First-principles data

| Compound | Symmetry | System | lab value | Functional | Remark | Result |
|---|---|---|---|---|---|---|
| Cs2PNO6 | Pm | - | - | PBEsol | - | mean distance d_avg of the 12 nearest atoms from the Cs site 3.313 angstrom |
| LiGaIr4O8 | F-43m | - | - | PBE | doubtful: the gap is so narrow that the bands may be inverted | effective mass of electrons 0.30 mₑ |
| La₂Sb | I4/mmm | (001) biaxial strain, ε = +2% | unstrained La2Sb (I4/mmm): volume = 32.32 Å³/atom (diffraction) | PBE | - | volume 33.8 A^3/atom |
| Ga₄TeSeS₂ | - | 2D form | - | PBEsol | - | m_h* (harmonic average over directions) 0.198 mₑ |
| HfTi₃O₈ | Cm | (001) biaxial strain, ε = +3.6% | - | PBEsol | - | calculated direct gap E_g,dir 2.459 eV |
| NiCoO₂ | R3̄m | - | - | MACE-MPA-0 (machine-learned potential) | - | volume 10.5 A^3/atom |
| GeSi₇ | Pmm2 | - | - | HSE06 | - | calculated electronic band gap 1.11 eV |
| RuNbO₄ | Cmmm | at a pressure of 15 GPa | - | BLYP | - | DOS within ~0.2 eV of E_F 0.618 states/eV per atom |
| CrMoCN | R3m | - | - | SCAN | doubtful | DOS within ~0.2 eV of E_F 0.363 states/eV per atom; Fermi-surface average of v_F 3.408 10⁵ m/s; spin polarisation near the Fermi level -16.65 %; highest spin magnetic moment among all atomic sites 2.010 μ_B |
| Si₅GeN₈ | Pm | (100) biaxial strain, ε = -1.6% | - | PBEsol | - | volume 10.6 A^3/atom |
| CoNiSi₂ | Pmc2₁ | (001) plane strained biaxially by -2.4%, remaining dimensions unchanged | - | PBEsol | - | average nearest-neighbor distance 2.229 angstrom; shortest bond length from Ni to its first coordination sphere 2.249 angstrom; distance from Ni to its farthest first-shell neighbor 2.679 angstrom |
| AlB₅N₃As₃ | Cm | - | - | vdW-DF-cx | - | DOS within ~0.4 eV of E_F 0.049 states/eV per atom |